Computed values

| compound | symmetry | case | theory | result | measured |
|---|---|---|---|---|---|
| Mn3W2B5 | Amm2, No. 38 | - | r²SCAN | E_f -0.42 eV/atom | - |
| Cr3B4 | Immm, No. 71 | no spin | r²SCAN | G 229 GPa; Young's modulus of elasticity 554 GPa | - |
| ZrTiAs | Pnma | - | PBEsol | magnetization M 0.00 μB/atom | - |
| lead oxalate | P-1, No. 2 | - | r2SCAN+rVV10 | magnetization M 0.00 μB/atom | - |
| chalcopyrite AgTlTe2 | - | no spin | r2SCAN+rVV10 | V/N 34.5 Å³/atom | AgTlTe2 (I-4m2): volume = 29.23 Å³/atom (diffraction) |
| sulvanite NbCu3Te4 | - | - | HSE06 | theoretical minimum direct band gap 2.02 eV | - |
| CsSr2TaNb2O8S2 | P4/mmm | - | PBE | V/N 17.3 Å³/atom | - |
| ZrTiF6 | Fm-3m | - | r²SCAN | V/N 17.3 Å³/atom | volume = 17.29 Å³/atom (diffraction) |
| Na6Ge2O7 | P-42_1m, No. 113 | - | HSE06 | theoretical minimum direct band gap 4.67 eV | - |
| rock-salt neptunium monotelluride | - | - | r2SCAN+rVV10 | largest atomic magnetic moment 3.96 μB; volume magnetization μ0M 0.00 T; spin polarization ratio at the Fermi energy (absolute value) 0.0 %; energetic preference for ferromagnetism over the lowest-lying alternative ordering -325 meV per magnetic atom | - |
| half-Heusler LiMgP | F-43m | - | PBEsol | average linear CTE at 300 K from full quasi-harmonic PBEsol calculations 15.7 ppm/°C; degree of compensation of positive thermal expansion by NTE modes at T = 300 K, calculated with PBEsol 0.0 % | - |
| IrInCdS4 | Imma, No. 74 | - | r²SCAN | V/N 21.1 Å³/atom | - |
| Na2AuAs | Cmcm | - | r²SCAN | q_Bader(Au) -0.61 e | - |
| W3P | I-4 | - | r²SCAN | E_f -0.11 eV/atom | - |
| Hf2LaCsS6 | P-31m, No. 162 | - | r²SCAN | E_f -1.96 eV/atom | - |
| Li2MgF4 | Cmmm | no spin | r2SCAN+rVV10 | E_f -3.41 eV/atom | - |